In the lab, CHfNTi (alloy, Fm-3m) shows a Poisson's ratio of 0.21 (sound velocity).
Task: estimate the MACE-MPA-0 (machine-learned potential) result for tetragonal CHfNTi (P4/mmm, #123).
Answer: elastic modulus C44 163.8 GPa, Poisson's ratio (Voigt–Reuss–Hill average) 0.216, longitudinal sound velocity v_l (polycrystalline) 7.472 km s⁻¹, S-wave velocity of the polycrystalline material 4.495 km s⁻¹ and elastic-constant Debye temperature T_D 665.1 K

Measurements on CaSe (Fm-3m) at ambient pressure find a band gap of 3.85 eV.
Task: estimate the GW (G0W0@PBE) result for rock-salt CaSe (Fm-3m) (at 1.5 GPa).
Answer: calculated E_gap 3.5 eV

Q: What does DFT (PBEsol) give for trigonal C2SiW (P3m1, #156)?
A: The mean density of states in a window of roughly ±0.2 eV centred on E_F is 0.334 states/eV per atom, the G_H is 93.72 GPa, the E_VRH is 248.8 GPa, the elastic modulus C11 is 402.9 GPa, the elastic modulus C12 is 132.9 GPa and the elastic modulus C13 is 148.4 GPa.

Task: estimate the PET-OMAD-S (machine-learned potential) result for tetragonal BMn2 (I4/mcm, #140).
Answer: G_H 167.8 GPa, E_VRH 425.4 GPa, elastic modulus C11 515.3 GPa, elastic modulus C12 192.9 GPa, elastic modulus C13 207.9 GPa and elastic modulus C33 496.9 GPa

Q: What does DFT (PBEsol) give for rhombohedral ordered In0.5Ga0.5N (R-3m, #166)?
A: The G_H is 95.40 GPa, the E_VRH is 247.1 GPa, the elastic modulus C11 is 335.6 GPa, the elastic modulus C12 is 166.9 GPa and the elastic modulus C13 is 97.73 GPa.

Q: What does DFT-LDA give for TiNbMo2 (P2/m)?
A: The mean density of states in a window of roughly ±0.2 eV centred on E_F is 1.143 states/eV per atom and the average electron speed at the Fermi level is 3.929 10⁵ m/s.

Task: estimate the r2SCAN meta-GGA result for hexagonal ReB2 (P63/mmc) (+0.5% uniaxial strain along [0001]).
Answer: electron-phonon resistivity at 300 K 6 μΩ-cm

Task: estimate the PET-OMat-S (machine-learned potential) result for ZrWC (P3m1).
Answer: formation energy -0.4 eV per atom

Q: What does AM05 give for trigonal BGaNP (P3m1, #156) (+2.4% biaxial strain in the (0001) plane)?
A: The harmonic mean of the directional hole effective masses is 0.386 m₀, the strain energy is 16.34 meV/atom and the direction-averaged in-plane stress σ_ip (positive for tension) is 9.020 GPa.

Task: estimate the DFT (PBEsol) result for tetragonal Al6TiW (P4/mmm, #123).
Answer: incompressibility 132 GPa

Q: What does PBEsol+D3 give for C2Ca-I (-1.5% uniaxial strain along [110])?
A: The calculated E_g^dir is 1.947 eV.

Task: estimate the DFT (PBEsol) result for CsLi3F4 (Pm-3m).
Answer: elastic-constant Debye temperature T_D 322.2 K